{"compound": "rhombohedral B5PAsSb3", "space_group": "R3m, No. 160", "system": "+0.75% biaxial strain in the (10-10) plane", "method": "B3LYP", "computed smallest direct gap [eV]": 2.250}
{"compound": "monoclinic NaLiAu2F8", "space_group": "C2/m, No. 12", "system": "+2.4% biaxial strain in the (001) plane", "method": "PBEsol", "computed smallest direct gap [eV]": 2.239}
{"compound": "monoclinic TiGeO4", "space_group": "P2/c, No. 13", "method": "HSE06", "computed smallest direct gap [eV]": 4.258}
{"compound": "Sr2ScO3Cl", "space_group": "P4/nmm", "system": "-1.5% uniaxial strain along [110]", "method": "HSE06", "computed smallest direct gap [eV]": 5.721}
{"compound": "triclinic In4AlGaP4Sb2", "space_group": "P1, No. 1", "system": "on the lattice of In4AlGaAs4Sb2", "method": "HSE06", "computed smallest direct gap [eV]": 0.446}
{"compound": "orthorhombic SrLaLiSSe2", "space_group": "Cmcm, No. 63", "method": "HISS+SOC", "computed smallest direct gap [eV]": 3.033}
{"compound": "ZnMg3S3Se", "space_group": "R3m", "system": "+1% biaxial strain in the (11-20) plane", "method": "HSE06", "computed smallest direct gap [eV]": 3.198}
{"compound": "orthorhombic ordered In0.25Ga0.75N", "space_group": "Amm2, No. 38", "system": "-1% biaxial strain in the (001) plane", "method": "HSE06", "computed smallest direct gap [eV]": 1.974, "experiment": "In0.25Ga0.75N (alloy, wurtzite, P63mc): band gap 2.71 eV (film, spectroscopic ellipsometry)"}